Calculated properties

According to PBEsol, In3Ga2P2As3 [Imm2, orthorhombic] ((010) in-plane biaxial strain of -2.4%) has an energy relative to the unstrained cell of 12.10 meV/atom and a mean in-plane stress, positive in tension of -3.244 GPa.
According to PBEsol+DMFT, IrCo2PdGa4 [R-3m, rhombohedral] has a largest lasting moment of a d shell in the paramagnet of 0.556 μB, a largest instantaneous moment of a d shell of 1.454 μB and a mass enhancement of the quasiparticles of 1.818.
At the GW (G₀W₀@r2SCAN) level, C10H24Cu2N4O8 [P-1, triclinic] (remark: not the ground state) shows a theoretical band gap of 4.25 eV.
According to r2SCAN, Cu2InO4 [I4_1/a, tetragonal] has a spin polarisation near the Fermi level of 82.64 % and a largest spin moment on one atom of 0.309 μB.
At the PET-MAD-S 1.6 (machine-learned potential) level, CsRb2CdF5 [Immm, orthorhombic] shows a formation energy of -2.82 eV/atom.
According to PBEsol+DMFT, Ba2CaRuSe6 [I4/m, tetragonal] has a largest lasting moment of a d shell in the paramagnet of 0.303 μB and a largest instantaneous moment of a d shell of 1.310 μB.
At the r2SCAN level, Zr4C2SbS [P-6m2, hexagonal] shows a volume of 16.8 Å³/atom.
According to r2SCAN, MgMn2Hg2Te5 [Cm, monoclinic] (magnetic moments reversed on every other (010) plane) has a net magnetic moment of 0.00 μB/atom.
According to PBEsol, AlBN2 [P3m1, trigonal] ((0001)-plane biaxial strain: +1.5%, cell clamped out of plane) (remark: without LO-TO splitting) has a highest zone-center phonon frequency of 1006 cm-1.
At the r2SCAN level, In5N2Sb3 [Imm2] shows a lattice constant a of 3.484 Å, a lattice constant b of 24.53 Å, a lattice constant c of 5.523 Å, a density of 6.807 g/cm³, a mean distance to the nearest neighbour of 2.483 Å and a shortest distance from N to its first shell of neighbours of 2.132 Å.
According to r2SCAN, RbGeBi [P6_3mc, hexagonal] (strained +3.6% in shear between [1-100] and [0001]) has an energy relative to the unstrained cell of 2.054 meV/atom and a shear stress of 0.499 GPa.
At the HSE06 level, Rh4Ir [R-3m, rhombohedral] shows a volume of 13.6 Å³/atom.
At the LAK level, Cd4SnSiO8 [P2/m] shows a volume of 12.2 Å³/atom.
According to r2SCAN, Mo3Pt5 [Pmm2, orthorhombic] has a volume of 15.3 Å³/atom.
According to r2SCAN+D3(BJ), WHfS2Te2 [P-3m1, trigonal] has a volume of 22.2 Å³/atom.
According to MVS, pyrite-type platinic oxide has a theoretical band gap of 0.33 eV. Experiment gives PtO2 (P-3m1) a band gap of 1.8 eV (nanostructure, quoted from Jin et al.).
According to HSE06, MgTi4Ag2Zn [R-3m] (remark: doubtful) has a volume of 17.5 Å³/atom.
At the HSE06 level, TaMnNi6 [P4/mmm, tetragonal] (remark: doubtful: it includes the strain energy of another functional's geometry) shows a formation energy of -0.22 eV/atom.
At the PET-OMat-S (machine-learned potential) level, Fe2Mn3Pt [P-3m1, trigonal] shows a volume of 12.5 Å³/atom.
According to r2SCAN+rVV10, FeC4O4 [Ibam, orthorhombic] (remark: doubtful) has a mean electron effective mass of 6.84 m_e.
According to r2SCAN+D3(BJ), monoclinic niobium(IV) telluride [C2/m, monoclinic] has a formation energy of -0.54 eV/atom.
At the PET-OMAD-S (machine-learned potential) level, CaPbAg4Ge2S8 [P222, orthorhombic] shows a formation energy of -0.51 eV/atom.
At the PET-OMAD-S (machine-learned potential) level, divanadium trisulfide [R-3c, rhombohedral] shows a volume of 14.9 Å³/atom.
At the rev-vdW-DF2 level, TiSn3SSe7 [Pm, monoclinic] ((001) in-plane biaxial strain of -1.6%) shows a reflectance at 589 nm of 36.67 %, a refractive index at 589 nm of 3.483, an extinction coefficient at 589 nm of 1.378, a refractive index at 193 nm of 1.165 and an extinction coefficient at 193 nm of 2.379.